Within rigid-ion Morse (force field), Ba4Ge3O10 [I4/mmm] is found to have a volume of 13.1 A^3/atom.
Within r2SCAN+rVV10, Ra2YMoO6 [Fm-3m] is found to have a volume of 15.1 A^3/atom.
chalcopyrite magnesium germanium arsenide was studied in HSE06 hybrid DFT, where its volume equals 24.7 A^3/atom.
CrB-type YGe [Cmcm] (-0.8% biaxial strain in the (001) plane) was studied in HSE06 hybrid DFT, where its volume equals 22.4 A^3/atom.
C3 Si5 [#160] (ε_[0001] = -2%, uniaxial) was studied in non-SCC DFTB (tight binding) (remark: doubtful: it relaxed to a cell whose proportions differ from the given one's by over 8%), where its volume equals 14.8 A^3/atom.
Cu4 Fe1 S4 [#121] was studied in DFT (PBEsol), where its volume equals 16.0 A^3/atom.
Cu1 K1 O1 [#139] ((001)-plane biaxial strain: -3%) was studied in r2SCAN meta-GGA, where its volume equals 18.7 A^3/atom. As measured, unstrained Cu1 K1 O1 (I4/mmm) has a volume of 19.82 Å³/atom (diffraction).
Ag2 Sc3 Zn3 [#189] was studied in r2SCAN meta-GGA, where its volume equals 19.0 A^3/atom.
Al1 Li3 P2 [#72] was studied in r2SCAN+SOC, where its volume equals 16.4 A^3/atom.
Pb4 S1 Se2 Te1 [#160] (at 2 GPa) was studied in HSE06 hybrid DFT, where its volume equals 28.8 A^3/atom.
thortveitite-type Sc2Ge2O7 [C2/m] was studied in PET-MAD-S 1.6 (machine-learned potential), where its volume equals 12.5 A^3/atom.
Within PET-MAD-S 1.6 (machine-learned potential), Al3 As1 Bi3 In1 [#38] is found to have a volume of 31.2 A^3/atom.